Simulation summary

crystal; symmetry; system; theory; calculated band gap Eg [eV]; measured
C20H10N4O2; P-1, triclinic; -; r²SCAN+D3(BJ); 1.34; -
Ag2MgSiS4; Pmn21; -; PBE0; 3.54; -
B3 C2 Gd2; Cmmm, orthorhombic; uniaxially strained by +1.5% along [001], zero transverse strain; HSEsol; 0.00; -
LiCd2InSe4; I-42m; -; PBE0; 2.70; -
Ruddlesden-Popper Sr2SnO4; I4/mmm, tetragonal; -; HSE06; 4.53; Sr2SnO4 (Cmce): optical gap = 4.6 eV (roughly, at an unstated temperature, by optical absorption)
Pt1 Se8 Sn2 Zr1; P2/m, monoclinic; -; r²SCAN+D3(BJ); 0.49; -
C24H12B2N4S4; P-1, triclinic; at p = 1.5 GPa; HSE06+D3(BJ); 1.22; -
Cr2 Fe1 O8 Sr1; P-3m1, trigonal; -1% [11-20] uniaxial strain; HSE12s; 0.00; -
Cd6 S5 Te1; P31m, trigonal; -; HSE06; 1.98; -
Bi1 Ga1 O2 S1; P4mm, tetragonal; -; RS-DDH; 2.32; -
La1 Li2 Na1 P2; P-3m1, trigonal; -; M06-SX; 1.31; -
Cd1 Mg2 O5 Zn2; I-4m2, tetragonal; -; HSE06; 2.72; -